Calculated properties

r2SCAN+rVV10 run on (130)-oriented orthorhombic LaMg2Ni surface [Cmcm], without spin polarization finished: work function φ = 3.3 eV
r2SCAN+rVV10 run on Zn5TeSe4 [I-4m2] finished: theoretical energy band gap = 1.6 eV
PBEsol+DMFT at 600 K, paramagnetic run on orthorhombic Ca3Co2O7 [Cmc2_1] finished: max. local √⟨m_z²⟩ (DMFT) = 1.63 μ_B, maximum persistent local moment μ_loc (one Cartesian component, paramagnetic DMFT) = 1.04 μ_B, PM-phase electronic gap within DMFT = 0.0 eV
HSE06 hybrid DFT run on cubic Si3As4 [P-43m] finished: theoretical Eg^dir = 1.02 eV
r2SCAN meta-GGA run on 3R-CuInO2 finished: shear modulus μ = 40 GPa, Young's modulus = 109 GPa
DFT (PBEsol) run on CeCrN2 [Pnma], (103) surface finished: work function φ = 3.3 eV
r2SCAN+rVV10 run on tetragonal LiOH [P4/nmm] finished: V/N = 8 Å^3/atom; vs measured: volume 9.08 Å³/atom (diffraction)
PBEsol+DMFT at 600 K with a fixed double counting run on cubic Ir3Sn7 [Im-3m] finished: relative DMFT spectral weight of the magnetic ions at the poorer gap edge (taken as 0 for no gap or a gap set by a wide band) = 0.00 %
HSE06 hybrid DFT run on rhombohedral BaZr(BO3)2 [R-3c] finished: magnetic moment = 0.0 Bohr magnetons per atom
diffusion Monte Carlo on cohesion (with LDA's fixed nodes) run on hexagonal Ca5P3H [P6_3/mcm] finished: E_coh (DMC) = 3.56 eV atom⁻¹
r2SCAN meta-GGA run on hexagonal CrSi2 finished: ΔHf = -0.2 eV atom⁻¹; vs measured: formation enthalpy -23.1 kcal/mol (298 K)
r2SCAN meta-GGA run on orthorhombic YFe4Ge2 [Pnnm] finished: B0 = 118 GPa